orthorhombic ordered Ga0.5Al0.5P0.5Sb0.5 (space group Pmm2), keeping the GaAlAsSb lattice | DFT-PBEsol | Debye temperature (elastic): 332.3 K
nickel (Ni) | revPBE | Debye temperature (elastic): 474.7 K [measured: Debye temperature = 375 K (fcc)]
GaInAl2O6 (space group P-3m1) | DFT-PBEsol | Debye temperature (elastic): 639.9 K
PbSrSn2O6 (space group Pmm2) | DFT-PBE | Debye temperature (elastic): 423.1 K
L10 TiGa | WC | Debye temperature (elastic): 449.9 K
trigonal Al3PAsSb (space group P3m1) | DFT-PBEsol | Debye temperature (elastic): 370.4 K
orthorhombic In3PAs2 (space group Imm2) | PET-OMAD-S (machine-learned potential) | Debye temperature (elastic): 248.8 K
orthorhombic HYO2 (space group Pmn21) | DFT-PBE | Debye temperature (elastic): 521.8 K
tetragonal ordered Sn0.5Ge0.5C3 (space group P-42m) | GFN1-xTB (tight binding) | Debye temperature (elastic): 822.1 K
monoclinic ordered In0.75Ga0.25N (space group Pm) | PET-OMat-S (machine-learned potential) | Debye temperature (elastic): 419.0 K
wurtzite boron phosphide | DFT (r2SCAN) | Debye temperature (elastic): 1105 K [measured: BP (F-43m): Debye temperature = 985 K]
orthorhombic MgNiF4 (space group Cmmm) | DFT-PBEsol | Debye temperature (elastic): 508.9 K
bcc Fe (space group Im-3m) | rev-vdW-DF2 | Debye temperature (elastic): 504.1 K [measured: Debye temperature = 457 K (single crystal, calorimetric, heat capacity Debye fit)]
monoclinic ordered Sn0.2Si0.3Ge0.5 (space group Cm) | PET-OMAD-S (machine-learned potential) | Debye temperature (elastic): 305.9 K
monoclinic ordered Sn0.25Ge0.125Si0.625 (space group Pm) | DFT (LDA) | Debye temperature (elastic): 368.2 K
YAl2N3 (space group P21/m) | DFT-PBEsol | Debye temperature (elastic): 720.9 K
orthorhombic ordered Ge0.7Sn0.3 (space group Imm2) | SevenNet-l3i5 (machine-learned potential) | Debye temperature (elastic): 206.2 K
4H-silicon | DFT-PBEsol | Debye temperature (elastic): 621.4 K [measured: Si (Fd-3m): Debye temperature = 645 K (compiled low-temperature limit)]
WSiC2 (space group P3m1) | DFT-PBEsol | Debye temperature (elastic): 532.1 K
gamma-TiAl (space group P4/mmm), on the lattice of TiGa | DFT (r2SCAN) | Debye temperature (elastic): 600.0 K
orthorhombic niobium(V) oxide (Nb2O5) (space group Pmmn) | DFT (r2SCAN) | Debye temperature (elastic): 488.8 K
CoCu (space group R-3m) | MEAM (force field) | Debye temperature (elastic): 408.8 K
δ-tungsten mononitride | DFT (LDA) | Debye temperature (elastic): 524.6 K
Al4P3As (space group Pm) | GFN1-xTB (tight binding) | Debye temperature (elastic): 434.1 K
tetragonal ordered Sc0.5Ga0.5YN2 (space group P-42m) | DFT-PBEsol | Debye temperature (elastic): 353.8 K
tetragonal diindium pentatelluride (In2Te5) (space group I4/m) | DFT-PBE | Debye temperature (elastic): 135.7 K
YAlN2 (space group R-3m) | rev-vdW-DF2 | Debye temperature (elastic): 606.3 K
monoclinic yttrium niobate (YNbO4) (space group P2/c) | DFT (r2SCAN) | Debye temperature (elastic): 513.9 K
α-Ti (space group P63/mmc) | rev-vdW-DF2 | Debye temperature (elastic): 379.3 K [measured: Debye temperature = 426 K (α, hcp)]
orthorhombic InAl5Sb6 (space group Pmm2) | PET-MAD-S 1.6 (machine-learned potential) | Debye temperature (elastic): 251.8 K
orthorhombic Ca3SiS (space group Imma) | DFT (r2SCAN) | Debye temperature (elastic): 318.4 K
hexagonal vanadium diboride | DFT (r2SCAN) | Debye temperature (elastic): 1165 K [measured: Debye temperature = 880 K]